Calculated properties

LDA run on Ca2Pb3Sn3 (P-4m2) finished: average DOS within approximately ±0.4 eV of the Fermi level = 0.460 states/eV per atom
PBE run on orthorhombic AlGa2As2Sb (Imm2, #44), v_{Ga}[0] center (next to 4 As), 30-atom supercell (remark: doubtful: the moment doesn't fit the electron count, so bands are partly filled on this k-mesh) finished: cell spin magnetic moment = 0.749 μB, highest spin magnetic moment among all atomic sites = 0.036 μB
LDA run on tetragonal Zr2CN (P4/nmm, #129), C_{N}[0] center, 32-atom supercell finished: average DOS within approximately ±0.4 eV of the Fermi level = 0.201 states/eV per atom
r2SCAN+rVV10 run on rhombohedral SrBa3Si8 (R32, #155) finished: volume = 25 Å³/atom
PBE run on rhombohedral CaSrSTe (R3m, #160), (11-20) face, 4.4-Å-thick slab finished: average nearest-neighbor distance = 2.786 Å, vertical distance between the film's topmost and bottommost nuclei = 2.925 Å, closest atom–atom distance = 2.648 Å
PBEsol run on orthorhombic Ga3PAs2 (Imm2, #44), (010) face, 5.9-Å-thick slab finished: surface energy γ = 0.8 J/m2
B3LYP run on SnSSe (P-3m1) finished: calculated max. energy gap near E_F = 1.830 eV, calculated highest occupied to lowest unoccupied eigenvalue gap = 1.830 eV [measured: SnSSe (alloy, P-3m1): band gap 1.59 eV (nanostructure, diffuse reflectance)]
PBE run on orthorhombic GeSiO4 (Cmmm, #65), (010) face, 12.3-Å-thick slab finished: E_vac − E_VBM = 7.8 eV
PBEsol run on Mn2CrO4 (C2/c) finished: highest spin magnetic moment among all atomic sites = 4.102 μB
LDA run on monoclinic Sn3ZrS8 (C2/m, #12), H_{i}[0] center, vs. pure elements, 24 atoms/cell finished: defect formation enthalpy ΔH_f = -0.3 eV
rigid-ion Morse (force field) run on Sc2ZnO4 (Fd-3m) finished: longitudinal wave velocity of the polycrystalline aggregate = 7.821 km/s, S-wave velocity of the polycrystalline material = 4.154 km/s, elastic-constant Debye temperature T_D = 606.3 K
HSE06@PBE run on trigonal Al2PAs (P3m1, #156), (11-20) face, 9.8-Å-thick slab finished: calculated direct gap E_g,dir = 2.484 eV